With DFT-r2SCAN, we obtain for Te substituting for As (site 3 of 3) in Ga5AlAs3Sb3 in Cm (1 in 9) a cell parameter a of 13.95 Å, a lattice parameter b of 4.228 Å, a lattice parameter c of 11.88 Å, an average of the 4 shortest interatomic distances from the doping site of 2.723 Å and a change in cell volume per atom of 2.388 %.
With DFT-r2SCAN, we obtain for Sn_{In} (site 1 of 4) in In4GaAlSb6 in C2 (x_Sn = 25%) a cell parameter a of 8.112 Å, a lattice parameter b of 24.25 Å, a lattice parameter c of 3.230 Å, an average of the 6 shortest interatomic distances from the doping site of 3.088 Å and a change in cell volume per atom of 0.687 %.
Calculations on Pb_{Sn} (site 1 of 2) in ordered Sn0.25Si0.25Ge0.5 in Pmc21 (substitution level 1/8) with DFT-r2SCAN yield a cell parameter a of 4.129 Å, a lattice parameter b of 8.291 Å, a lattice parameter c of 11.67 Å, an average of the 4 shortest interatomic distances from the doping site of 2.685 Å and a change in cell volume per atom of 0.635 %.
With r2SCAN+D3(BJ), we obtain for Te_{Se} (site 2 of 3) in ordered InSe0.75S0.25 in P-6m2 (substitution level 1/18) a cell parameter a of 3.997 Å, a lattice parameter c of 33.69 Å, an average of the 3 shortest interatomic distances from the doping site of 2.800 Å and a change in cell volume per atom of 0.974 %.
Calculations on Pd_{Sc} (site 1 of 2) in Sc2S3 in Fddd (substitution level 1/16) with DFT-r2SCAN yield a cell parameter a of 7.421 Å, a lattice parameter b of 10.37 Å, a lattice parameter c of 22.07 Å, an average of the 6 shortest interatomic distances from the doping site of 2.516 Å and a change in cell volume per atom of -0.568 %.
Calculations on Zr_{Te} (6-fold site) in Te4O9 in R-3 (substitution level 1/8) with r2SCAN+rVV10 yield a cell parameter a of 9.469 Å, a lattice parameter c of 14.12 Å, an average of the 6 shortest interatomic distances from the doping site of 2.083 Å and a change in cell volume per atom of 0.593 %.
With DFT-PBEsol, we obtain for Si_{Ge} in MnFeGe in Pnma (x_Si = 25%) a cell parameter a of 6.343 Å, a lattice parameter b of 3.161 Å, a lattice parameter c of 7.453 Å, an average of the 9 shortest interatomic distances from the doping site of 2.399 Å and a change in cell volume per atom of -1.723 %.
Calculations on Sn_{Ga} in a sheet of GaSF (substitution level 1/12) with DFT-r2SCAN yield a cell parameter a of 3.638 Å, a lattice parameter b of 5.220 Å, a thickness between the outermost atoms of 4.350 Å, an average distance from the impurity site to its closest neighbour of 1.952 Å and a relative variation of the area per atom of 3.298 %.
With DFT-r2SCAN, we obtain for In_{Cu} in rhombohedral perovskite LaCuO3 (substitution level 1/8) a cell parameter a of 5.541 Å, a lattice parameter c of 13.31 Å, an average of the 6 shortest interatomic distances from the doping site of 2.098 Å and a change in cell volume per atom of 2.931 %.
Calculations on Au_{Ga} in Ga2S2Te in I41md (substitution level 1/12) with DFT-r2SCAN yield a cell parameter a of 7.158 Å, a lattice parameter c of 10.27 Å, an average of the 4 shortest interatomic distances from the doping site of 2.544 Å and a change in cell volume per atom of 0.869 %.
With DFT-r2SCAN, we obtain for Mg_{Sc} in ScOF in Fddd (substitution level 1/8) a cell parameter a of 6.955 Å, a lattice parameter b of 7.921 Å, a lattice parameter c of 10.04 Å, an average of the 6 shortest interatomic distances from the doping site of 2.079 Å and a change in cell volume per atom of -0.637 %.
Calculations on InTe in Fm-3m with DFT-r2SCAN yield a cell parameter a of 6.228 Å. Measurements on InTe (Fm-3m) find a = 6.177 Å (298 K).
With DFT-r2SCAN, we obtain for Ta_{Nb} (6-fold site) in Nb2V2C3 in R3m (substitution level 1/8) a cell parameter a of 3.057 Å, a lattice parameter c of 28.93 Å, an average of the 6 shortest interatomic distances from the doping site of 2.211 Å and a change in cell volume per atom of -0.081 %.
Calculations on PbSiCSn in C2 with DFT-r2SCAN yield a cell parameter a of 7.937 Å, a lattice parameter b of 10.72 Å, a lattice parameter c of 5.471 Å, a D_calc of 7.210 g/cm³, a nearest-neighbor distance averaged over all atoms of 2.216 Å and a mean nearest-neighbour (NN) distance of lead for a coordination number of 4 of 2.794 Å.
Calculations on Ga_{Co} (site 5 of 7) in Co7NiSiGe3 in Pm (substitution level 1/14) with DFT-r2SCAN yield a cell parameter a of 5.009 Å, a lattice parameter b of 3.850 Å, a lattice parameter c of 7.158 Å, an average of the 13 shortest interatomic distances from the doping site of 2.618 Å and a change in cell volume per atom of 3.022 %.
Calculations on Fe_{Pt} in PtPd6Ag in P4/mmm (substitution level 1/4) with DFT-PBEsol yield a cell parameter a of 3.896 Å, a lattice parameter c of 7.778 Å, an average of the 12 shortest interatomic distances from the doping site of 2.708 Å and a change in cell volume per atom of -0.469 %.
Calculations on Y_{Sc} (site 1 of 4) in ordered Sc0.875In0.125N in P4/mmm (x_Y = 14.3%) with DFT-HSE06 yield a cell parameter a of 3.230 Å, a lattice parameter c of 18.27 Å, an average of the 6 shortest interatomic distances from the doping site of 2.338 Å and a change in cell volume per atom of 3.852 %.
With DFT-r2SCAN, we obtain for Sc4In3AlN8 in Pm a cell parameter a of 5.525 Å, a lattice parameter b of 3.194 Å and a lattice parameter c of 10.57 Å.
Calculations on Zn substituting for Ga in Ca5Ga2Al in Fmmm (1 in 8) with DFT-r2SCAN yield a cell parameter a of 11.32 Å, a lattice parameter b of 11.34 Å, a lattice parameter c of 14.88 Å, an average distance from the impurity site to its closest neighbour of 2.462 Å and a change in cell volume per atom of -0.071 %.
Calculations on CsKIn2Pb2 in P4mm with DFT-r2SCAN yield a cell parameter a of 4.979 Å and a lattice parameter c of 9.308 Å.
Calculations on S_{Sb} in HgSbP in P3m1 (substitution level 1/9) with DFT-PBEsol yield a cell parameter a of 3.780 Å, a lattice parameter c of 5.477 Å, an average of the 3 shortest interatomic distances from the doping site of 2.365 Å and a change in cell volume per atom of -2.011 %.
With DFT-r2SCAN, we obtain for Sc5Ru4Ga in P4/mmm a cell parameter a of 3.235 Å and a lattice parameter c of 16.06 Å.
Calculations on Fe_{V} (site 2 of 2) in NbV4B6 in Cmmm (substitution level 1/16) with DFT-PBEsol yield a cell parameter a of 2.993 Å, a lattice parameter b of 21.26 Å, a lattice parameter c of 3.084 Å, an average of the 7 shortest interatomic distances from the doping site of 2.233 Å and a change in cell volume per atom of -0.425 %.
With DFT-r2SCAN, we obtain for S substituting for N (next to 1 B) in GaB3N3P in P3m1 (3.7% S) a cell parameter a of 2.909 Å, a lattice parameter c of 9.712 Å, an average distance from the impurity site to its closest neighbour of 1.851 Å and a change in cell volume per atom of 2.032 %.
With DFT-PBEsol, we obtain for Mn_{In} in L12 Ni3In (substitution level 1/8) a cell parameter a of 3.660 Å, an average of the 12 shortest interatomic distances from the doping site of 2.508 Å and a change in cell volume per atom of -1.834 %.
Calculations on WMo3S4Te4 in Pmm2 with r2SCAN+rVV10 yield a cell parameter a of 3.349 Å, a lattice parameter b of 13.78 Å and a lattice parameter c of 5.784 Å.
With DFT-r2SCAN, we obtain for LaYCu2 in Fm-3m a cell parameter a of 7.122 Å, a D_calc of 6.525 g/cm³, a nearest-neighbor distance averaged over all atoms of 3.084 Å and a min. internuclear distance of 3.084 Å.
Calculations on Pd6CuIn in P4/mmm with DFT-r2SCAN yield a cell parameter a of 3.933 Å and a lattice parameter c of 7.782 Å.
Calculations on Se substituting for Te in AgAl3As2Te2 in P-4m2 (1 in 8) with DFT-r2SCAN yield a cell parameter a of 4.120 Å, a lattice parameter c of 12.36 Å, an average of the 4 shortest interatomic distances from the doping site of 2.550 Å and a change in cell volume per atom of -1.367 %.
Calculations on Pt substituting for Au in Pd5Au2Cu in I4/mmm (12.5% Pt) with DFT-r2SCAN yield a cell parameter a of 5.513 Å, a lattice parameter c of 7.958 Å, an average of the 12 shortest interatomic distances from the doping site of 2.754 Å and a change in cell volume per atom of -0.484 %.
With DFT-r2SCAN, we obtain for NiSn3 in P63/m a cell parameter a of 7.105 Å, a lattice parameter c of 3.987 Å, a D_calc of 7.905 g/cm³, a nearest-neighbor distance averaged over all atoms of 2.723 Å and a min. internuclear distance of 2.723 Å.
Calculations on Zr substituting for V in VMo4 in R-3m (1 in 7) with DFT-r2SCAN yield a cell parameter a of 4.429 Å, a lattice parameter c of 13.55 Å, an average of the 8 shortest interatomic distances from the doping site of 2.773 Å and a change in cell volume per atom of 1.458 %.